Computed values

Calculations on spinel Na2WO4 with r2SCAN+D3 yield an average volume per atom of 13 Å³/atom. In the lab, Na2WO4 (Fd-3m) shows a volume of 13.59 Å³/atom (298 K, diffraction).
Calculations on A15 Nb3Pb with LDA yield an average volume per atom of 18 Å³/atom. Measurements on it find a volume of 18.96 Å³/atom (diffraction).
Calculations on Gd4GaSbS9 (Aea2) with BLYP yield an average volume per atom of 25 Å³/atom. Experimentally, it has a volume of 22.16 Å³/atom (293 K, diffraction).
Calculations on LuAg2 (I4/mmm) with revPBE+D3 yield an average volume per atom of 19 Å³/atom.
With r2SCAN0, we obtain for Ti3GeC2 MAX phase an average volume per atom of 12 Å³/atom.
Calculations on CsSmGeSe4 (P2_12_12_1) with r2SCAN0 yield an average volume per atom of 32 Å³/atom. When it is measured, the volume is 31.04 Å³/atom (298 K, diffraction).
Calculations on Zr2SnC MAX phase (P6_3/mmc) with r2SCAN yield an average volume per atom of 18 Å³/atom.
Calculations on Nb5Ga3 (I4/mcm) with RPBE yield an average volume per atom of 17 Å³/atom. Experiment gives it a volume of 16.78 Å³/atom (diffraction).
Calculations on Cs2HgSe2 (Pbam) with HSE06+D3 yield an average volume per atom of 39 Å³/atom. As measured, Cs2HgSe2 (Pbam) has a volume of 39.83 Å³/atom (100 K, diffraction).
With B3LYP, we obtain for spinel CdFe2O4 (Fd-3m) an average volume per atom of 12 Å³/atom.
With AM05, we obtain for Ca2CuO3 (Immm) an average volume per atom of 12 Å³/atom. When it is measured, the volume is 12.56 Å³/atom (diffraction).
With PBE, we obtain for HgCdSBr (Cmmm) an average volume per atom of 30 Å³/atom.
With r2SCAN, we obtain for cubic Laves phase TmPt2 an average volume per atom of 18 Å³/atom. In the lab, TmPt2 (Fd-3m) shows a volume of 17.97 Å³/atom (diffraction).
Calculations on beta-K2SO4-type Tl2SeO4 with vdW-DF3-opt2 yield an average volume per atom of 19 Å³/atom. When it is measured, the volume is 18.91 Å³/atom (diffraction).
Calculations on antifluorite Rb2S (Fm-3m) with vdW-DF-cx yield an average volume per atom of 38 Å³/atom. Experiment gives it a volume of 37.31 Å³/atom (diffraction).
Calculations on alpha-Ge with MS2 yield an average volume per atom of 22 Å³/atom. When it is measured, the volume is 22.63 Å³/atom (298 K, diffraction).
Calculations on CsCl-type TmCd (Pm-3m) with vdW-DF3-opt2 yield an average volume per atom of 24 Å³/atom. Measurements on TmCd (Pm-3m) find a volume of 24.21 Å³/atom (diffraction).
Calculations on A15 Ti3Ir (Pm-3n) with r2SCAN+D4 yield an average volume per atom of 16 Å³/atom. In experiments on it, the volume is 15.71 Å³/atom (diffraction).
With HSEsol, we obtain for CoGa3 (P4_2/mnm) an average volume per atom of 15 Å³/atom. In experiments on CoGa3 (P42/mnm), the volume is 15.60 Å³/atom (diffraction).
Calculations on Er3Al5O12 garnet with PBE+D3 yield an average volume per atom of 11 Å³/atom. When it is measured, the volume is 10.72 Å³/atom (102 K, diffraction).
Calculations on Ba2InSbSe5 (Cmc2_1) with RPBE yield an average volume per atom of 33 Å³/atom. Measurements on it find a volume of 29.56 Å³/atom (153 K, diffraction).
With SCAN, we obtain for kagome CsTi3Bi5 an average volume per atom of 31 Å³/atom.
Calculations on Nb5Si3 (I4/mcm) with MACE-MPA-0 (a learned potential that was trained on PBE), at its own relaxed structure and not DFT's yield an average volume per atom of 16 Å³/atom. As measured, Nb5Si3 (I4/mcm) has a volume of 15.91 Å³/atom (diffraction).
Calculations on L12 LaPd3 with SCAN yield an average volume per atom of 18 Å³/atom. As measured, it has a volume of 18.98 Å³/atom (diffraction).
With revPBE+D3, we obtain for smithsonite (ZnCO3) (R-3c) an average volume per atom of 10 Å³/atom. Experiment gives ZnCO3 (R-3c) a volume of 9.39 Å³/atom (diffraction).
Calculations on C14 HfMn2 (P63/mmc) with SCAN yield an average volume per atom of 15 Å³/atom. Experimentally, it has a volume of 14.79 Å³/atom (diffraction).
With r2SCAN, we obtain for La3CuO2S3 (Pnma) an average volume per atom of 19 Å³/atom. As measured, it has a volume of 19.20 Å³/atom (diffraction).
With rVV10, we obtain for EuCdGeSe4 (Ama2) an average volume per atom of 28 Å³/atom.
With vdW-DF3-opt2, we obtain for ZrIr (Pm-3m) an average volume per atom of 18 Å³/atom. When it is measured, the volume is 18.26 Å³/atom (diffraction).
Calculations on Pb2O3 (P2_1/c) with MS2 yield an average volume per atom of 15 Å³/atom. In experiments on Pb2O3 (P21/c), the volume is 15.28 Å³/atom (diffraction).
With RPBE, we obtain for α-quartz GeO2 (P3_121) an average volume per atom of 15 Å³/atom. As measured, it has a volume of 13.53 Å³/atom (diffraction).
With r2SCAN, we obtain for hexagonal La2O3 (P-3m1) an average volume per atom of 16 Å³/atom. Experiment gives La2O3 (Ia-3) a volume of 18.62 Å³/atom (diffraction).